First-principles data

rev-vdW-DF2 run on Sn2Te3S (Cm), +3% biaxial strain in the (010) plane, other dimensions held finished: electronic DOS in a window of about ±0.4 eV centered on the Fermi energy = 0.561 states/eV per atom, strain energy = 11.55 meV per atom, direction-averaged in-plane stress σip (positive for tension) = 1.932 GPa
GGA-PBEsol run on PbGe5 (C2/m), [100] axis strained uniaxially by +3% finished: electronic DOS in a window of about ±0.4 eV centered on the Fermi energy = 0.220 states/eV per atom, axial stress under uniaxial loading (tensile positive) = 2.211 GPa
LDA run on WReS3Se (P3m1) finished: electronic DOS in a window of about ±0.4 eV centered on the Fermi energy = 0.451 states/eV per atom, maximum atom-resolved spin moment = 0.000 μB
GGA-PBEsol run on Ge2C (P3m1), under 2 GPa pressure finished: electronic DOS in a window of about ±0.4 eV centered on the Fermi energy = 0.149 states/eV per atom
r²SCAN run on AuGa4 (Ccce) finished: electronic DOS in a window of about ±0.4 eV centered on the Fermi energy = 0.327 states/eV per atom
PBE+rVV10L run on VFe (Cmmm) finished: electronic DOS in a window of about ±0.4 eV centered on the Fermi energy = 0.927 states/eV per atom, maximum atom-resolved spin moment = 1.527 μB [measured: VFe (Pm-3m): ordered moment 0.91 μB (for Fe, ordered alloy, average Fe moment)]
LDA run on B2 PbSe (remark: doubtful) finished: electronic DOS in a window of about ±0.4 eV centered on the Fermi energy = 0.414 states/eV per atom
r²SCAN run on Sc8P3I3 (C2/m) finished: electronic DOS in a window of about ±0.4 eV centered on the Fermi energy = 0.702 states/eV per atom
r²SCAN+D3(BJ) run on Y2Bi2AsCl (P3m1), in the Y2Bi2PCl lattice finished: electronic DOS in a window of about ±0.4 eV centered on the Fermi energy = 0.637 states/eV per atom
GGA-PBEsol run on HfWTi2O8 (C222) finished: electronic DOS in a window of about ±0.4 eV centered on the Fermi energy = 0.491 states/eV per atom, spin polarization near the Fermi level = 50.20 %, maximum atom-resolved spin moment = 0.526 μB
LDA run on Ti3Mo3C5 (Cm) finished: electronic DOS in a window of about ±0.4 eV centered on the Fermi energy = 0.378 states/eV per atom
GGA-PBE run on ZrP2 (Pnma), +3% [010] uniaxial strain, lateral dimensions fixed finished: electronic DOS in a window of about ±0.4 eV centered on the Fermi energy = 0.175 states/eV per atom, strain energy = 10.15 meV per atom, axial stress under uniaxial loading (tensile positive) = 6.295 GPa
GGA-PBEsol run on Fe3Co3PtNi5 (Pm) finished: electronic DOS in a window of about ±0.4 eV centered on the Fermi energy = 0.831 states/eV per atom, spin polarization near the Fermi level = -43.72 %, maximum atom-resolved spin moment = 2.755 μB
GGA-PBE run on NbFe6Ge6 (P6/mmm), +4.5% shear deformation between [1-100] and [0001] finished: electronic DOS in a window of about ±0.4 eV centered on the Fermi energy = 0.867 states/eV per atom, spin polarization near the Fermi level = -23.59 %, maximum atom-resolved spin moment = 1.978 μB, strain energy = 6.198 meV per atom, shear stress σs = 3.223 GPa [measured: unstrained NbFe6Ge6 (P6/mmm): ordered moment 2.05 μB (for Fe, 2 K, powder neutron diffraction)]
GGA-PBEsol run on Si7C4Ge3 (Imm2), -1.5% biaxial strain in the (001) plane finished: electronic DOS in a window of about ±0.4 eV centered on the Fermi energy = 0.158 states/eV per atom, strain energy = 4.450 meV per atom, direction-averaged in-plane stress σip (positive for tension) = -3.463 GPa
PBE+D3 run on Bi2Se (P-3m1), +1.2% uniaxial strain along [11-20] (remark: doubtful) finished: electronic DOS in a window of about ±0.4 eV centered on the Fermi energy = 0.508 states/eV per atom, strain energy = 0.793 meV per atom